Computed values

According to HSEsol, a (100)-cut slab of tantalum arsenide (TaAs) (thickness ~9 Å, Ge replacing the outermost As atoms) has a theoretical Eg of 0.00 eV.

Measurements on bulk MnSe (NaCl type, Fm-3m) find a band gap of 2.5 eV. According to PBE, the (10-10) surface of MnSe (space group P63/mmc) (13.1 Å film) (remark: not the ground state) has a theoretical Eg of 0.00 eV.

At the r²SCAN level, the trigonal Al2GaP2As (11-20) surface (space group P3m1) (film thickness 7.8 Å) shows a theoretical Eg of 1.59 eV.

At the r²SCAN level, the (010) surface of HfZrN2 (space group C2/m) (6.4 Å film) shows a theoretical Eg of 0.00 eV.

In the lab, bulk NaHg2 (hexagonal, P6/mmm) shows a band gap of 0 eV (a metal, no gap). At the revPBE level, the hexagonal NaHg2 (10-10) surface (space group P6/mmm) (film thickness 9.0 Å) shows a theoretical Eg of 0.00 eV.

At the PBEsol level, monoclinic ScYSi2O7 (space group C2) shows a theoretical Eg of 4.72 eV.

According to PBEsol, tetragonal TiNbN2 (space group I41/amd) has a theoretical Eg of 0.00 eV.

Experiment gives ZrB12 (Fm-3m) a band gap of 0 eV (a metal, no gap). At the PBEsol level, ZrB12 (space group Fm-3m) shows a theoretical Eg of 0.00 eV.

Experiment gives bulk GaAs (phase not stated) a band gap of 1.4 eV (cesiated surface). At the PBE0@PBE level, the WZ gallium arsenide (10-10) surface (film thickness 13.8 Å) shows a theoretical Eg of 2.12 eV.

According to WC, Ga3AsP2 (space group Cmc21) has a theoretical Eg of 1.05 eV.

Measurements on MgGeO3 (Pbca) find an optical gap of 5.68 eV (polycrystal, 295 K, diffuse reflectance). At the HSEsol level, magnesium metagermanate ilmenite shows a theoretical Eg of 5.82 eV.

According to PW91, orthorhombic Y2HfZrO7 (space group Imma) has a theoretical Eg of 3.04 eV.